Q: What does r2SCAN+rVV10 give for LiMg2GaTe4 (space group Pc)?
A: The computed min. direct gap is 2.20 eV.

Q: What does DFT-r2SCAN give for TiVC2 (space group P4/nmm)?
A: The modulus of rigidity is 206 GPa and the elastic modulus is 498 GPa.

Task: estimate the DFT-r2SCAN result for BaMn3Co8Ge3As2 (space group P4/nmm) (remark: the magnetic order is undecided).
Answer: largest atomic magnetic moment 3.86 Bohr magnetons, magnetization 0.77 T, unsigned degree of spin polarisation at EF 17 % and min(E_non-FM) − EFM -46 meV per magnetic atom

Task: estimate the r2SCAN+rVV10 result for Cu2MgSnTe4 (space group I-42m).
Answer: mass density 5.49 g/cm³, energy relative to competing phases 28 meV atom⁻¹ and cohesive energy per atom 3.30 eV per atom

Task: estimate the r2SCAN+U result for Rb7Mo3O13 (space group P-1).
Answer: formation enthalpy -2.1 eV per atom

Task: estimate the DFT-PBEsol result for WPt2 (space group Immm).
Answer: average formation energy E_f for a vacancy set 2.17 eV

Q: What does DFT-r2SCAN give for a (100) slab of Ba2La2FeCrTi2O12 (space group Pm)?
A: The γ_surf is 1.3 J m-2.

Q: What does DFT-HSE06 give for double perovskite Ba2ScTaO6 (space group Fm-3m)?
A: The computed min. direct gap is 4.68 eV.
As measured, it has a band gap of 4.66 eV (powder, diffuse reflectance).

Task: estimate the DFT-r2SCAN result for a (10-11) slab of Cu3Zn2Al3 (space group R-3m).
Answer: vacuum work function 4.5 eV

Task: estimate the DFT-r2SCAN result for a (110) slab of thortveitite-type scandium pyrogermanate.
Answer: VBM depth below vacuum 7.7 eV

Task: estimate the the filling of voids (a learned potential's choice of filling) result for KFeSi4O10 (space group P2_12_12) (element: Li).
Answer: moles of Li atoms taken up per mole of host formula units 1

Task: estimate the DFT-r2SCAN result for Li5NbO5 (space group C2/m).
Answer: mass density 3.24 g/cm³, energy relative to competing phases 10 meV atom⁻¹ and cohesive energy per atom 5.03 eV per atom